Calculated properties

formula, symmetry, case, functional, remark, result, observed
monoclinic KOsOBr4, "C2/m, #12", "-2.4% uniaxial strain along [001], other dimensions held", vdW-DF-cx, -, density of states within about 0.2 eV of the Fermi level 0.877 states/eV per atom, -
hexagonal NbCoSn, "P-62m, #189", -, GGA-PBEsol, "doubtful: the average over energy may be far from the value at the Fermi level itself, and can even change the other way", density of states within about 0.2 eV of the Fermi level 0.914 states/eV per atom, -
orthorhombic Li3CoC4, "Immm, #71", -, r2SCAN meta-GGA, -, density of states within about 0.2 eV of the Fermi level 0.105 states/eV per atom; spin polarisation near the Fermi level -13.82 %; shear modulus (Hill average) 51.03 GPa; Young's modulus (Hill average) 124.0 GPa; largest spin moment on one atom 0.421 μB; Poisson's ratio (Hill average) 0.214, -
tetragonal Sc2OS2, "P4/nmm, #129", +3.6% biaxial strain in the (001) plane, GGA-PBEsol, -, "density of states within about 0.2 eV of the Fermi level 0.206 states/eV per atom; energy relative to the unstrained cell 27.36 meV/atom; mean in-plane stress, positive in tension 6.878 GPa", -
orthorhombic Ca2LaPt2PdGe3, "Amm2, #38", on the lattice of Ca2LaPt2PdSn3, optPBE-vdW, -, density of states within about 0.2 eV of the Fermi level 0.591 states/eV per atom, -
hexagonal SrNiPdSi, "P-6m2, #187", -, SCAN, -, density of states within about 0.2 eV of the Fermi level 0.513 states/eV per atom, -
tetragonal Ti8Co, "I4/mmm, #139", at 12 GPa, DFT-LDA, -, density of states within about 0.2 eV of the Fermi level 1.565 states/eV per atom, -
cubic HfAuNi4, "F-43m, #216", -, HSE06 hybrid DFT, -, density of states within about 0.2 eV of the Fermi level 0.362 states/eV per atom, -
tetragonal Cr3Pt2Pd5, "P4/mmm, #123", -, optPBE-vdW, -, density of states within about 0.2 eV of the Fermi level 1.096 states/eV per atom; spin polarisation near the Fermi level 6.32 %; largest spin moment on one atom 0.678 μB, -
orthorhombic TiRu3Al5, "Imm2, #44", -, TASK, -, density of states within about 0.2 eV of the Fermi level 0.370 states/eV per atom, -
HfNbS2Te2, P3m1, -, r²SCAN+rVV10, -, density of states within about 0.2 eV of the Fermi level 0.580 states/eV per atom, -
Ca2FeMoO6, Fm-3m, -, WC, -, density of states within about 0.2 eV of the Fermi level 0.466 states/eV per atom; spin polarisation near the Fermi level -30.10 %; largest spin moment on one atom 1.331 μB, "Ca2FeMoO6 (P21/c): ordered moment = 4 μB (for Fe, neutron diffraction)"
orthorhombic CoNiAgCu, "Pmm2, #25", -0.5% uniaxial strain along [001], GGA-PBEsol, -, density of states within about 0.2 eV of the Fermi level 1.141 states/eV per atom; mean Fermi velocity 2.415 10⁵ m/s; spin polarisation near the Fermi level -65.00 %; largest spin moment on one atom 1.663 μB; magnetocrystalline anisotropy (positive for an easy axis) 0.065 meV/atom; magnetocrystalline anisotropy per volume (positive for an easy axis) 0.853 MJ/m³, -
rhombohedral ZrMnZn3Hg, "R3m, #160", -, r2SCAN meta-GGA, -, density of states within about 0.2 eV of the Fermi level 0.578 states/eV per atom; spin polarisation near the Fermi level -23.86 %; largest spin moment on one atom 3.810 μB, -
orthorhombic ZrV2C2, "Immm, #71", -, r²SCAN-L, -, density of states within about 0.2 eV of the Fermi level 0.391 states/eV per atom, -
orthorhombic TiTa2C, "Cmmm, #65", on the lattice of ZrTa2C, HSE06 hybrid DFT, -, density of states within about 0.2 eV of the Fermi level 0.447 states/eV per atom; mean Fermi velocity 4.681 10⁵ m/s, -